Simulation summary

A Tl substitutional on Cd (site 5 of 5) in Cd5Zn5S8Te2 (space group P1) (1 in 10) was studied in HSE (remark: doubtful: the run may have ended in a false, metastable or unconverged electronic or spin state), where its theoretical widest gap near the Fermi level equals 0.792 eV, its theoretical gap between filled and empty levels equals 0.000 eV, its net spin moment of the cell equals 0.000 μB and its largest spin moment on one atom equals 0.000 μB. ZnTe (space group P6422) was studied in HSE, where its theoretical widest gap near the Fermi level equals 1.351 eV and its theoretical gap between filled and empty levels equals 1.351 eV. In experiments on ZnTe (F-43m), the band gap is 2.39 eV (2 K). A Sb substitutional on P (site 2 of 3) in In6P5As (space group P-4m2) (1 in 10) was studied in HSE, where its theoretical widest gap near the Fermi level equals 0.993 eV and its theoretical gap between filled and empty levels equals 0.993 eV. A neutral In vacancy in YInAl2N4 (space group I-4) (40-atom cell) was studied in HSE, where its theoretical widest gap near the Fermi level equals 0.964 eV, its theoretical gap between filled and empty levels equals 0.539 eV, its net spin moment of the cell equals 3 μB and its largest spin moment on one atom equals 0.445 μB. Within TASK, Ge8SSe2Te5 (space group Pm) is found to have a theoretical widest gap near the Fermi level of 0.668 eV and a theoretical gap between filled and empty levels of 0.668 eV. An O substitutional on N (site 7 of 7) in Ga3AlB3N7 (space group R3m) (3.57% O) was studied in GGA-PBEsol, where its theoretical widest gap near the Fermi level equals 2.048 eV and its theoretical gap between filled and empty levels equals 0.000 eV. Within HSE, a Nb substitutional on Ge in Ga2Ge2O7 (space group C2/m) (1 in 6) is found to have a theoretical widest gap near the Fermi level of 3.845 eV and a theoretical gap between filled and empty levels of 0.000 eV. The neutral Cs self-interstitial in CsLiHgSe2 (space group C2/m) (30-atom cell) was studied in HSE, where its theoretical widest gap near the Fermi level equals 2.666 eV and its theoretical gap between filled and empty levels equals 0.000 eV. A Zn substitutional on Bi in eulytine (bismuth orthosilicate) (1 in 8) was studied in GGA-PBEsol (remark: doubtful: the moment doesn't fit the electron count, so bands are partly filled on this k-mesh), where its theoretical widest gap near the Fermi level equals 3.965 eV and its theoretical gap between filled and empty levels equals 0.000 eV. Experimentally, undoped Bi4Si3O12 (I-43d) has an optical gap of 4.35 eV (single crystal, transmission cut-off wavelength). Within HSE, a neutral vacancy on the O sublattice (site 3 of 3) in HfZr3O8 (space group C222) (36-atom cell) is found to have a theoretical widest gap near the Fermi level of 3.686 eV and a theoretical gap between filled and empty levels of 1.939 eV. Se substituting for Zn (6-fold site) in Zn2TiO4 (space group P4322) (1 in 8) was studied in DSH (remark: doubtful), where its theoretical widest gap near the Fermi level equals 2.617 eV. Experiment gives undoped Zn2TiO4 (cubic inverse spinel, Fd-3m) an optical gap of 3.56 eV (direct Tauc plot, phase assigned within multiphase powder, diffuse reflectance Tauc plot). Ge substituting for Si in V2SiO5 (space group I41/amd) (1 in 4) was studied in HSE, where its theoretical widest gap near the Fermi level equals 2.356 eV, its theoretical gap between filled and empty levels equals 2.356 eV, its net spin moment of the cell equals 16 μB and its largest spin moment on one atom equals 1.665 μB. Within optB88-vdW, a neutral Al antisite on the As site in In2Al2AsSb3 (space group P1) (32-atom cell) is found to have a theoretical widest gap near the Fermi level of 0.407 eV and a theoretical gap between filled and empty levels of 0.000 eV. Within HISS, a Zr substitutional on Th in ThNF (thorium nitride fluoride) (space group R-3m) (1 in 8) is found to have a theoretical widest gap near the Fermi level of 3.757 eV and a theoretical gap between filled and empty levels of 3.757 eV. In experiments on undoped ThNF (R-3m), the band gap is 3.0 eV (approximate experimental value). 24R-silicon carbide (space group R3m) was studied in TM, where its theoretical widest gap near the Fermi level equals 1.659 eV and its theoretical gap between filled and empty levels equals 1.659 eV. Experiment gives it a band gap of 2.73 eV (24-layer polytype, optical). KTlSe2 (space group I4/mcm) was studied in RS-DDH, where its theoretical widest gap near the Fermi level equals 2.041 eV and its theoretical gap between filled and empty levels equals 2.041 eV.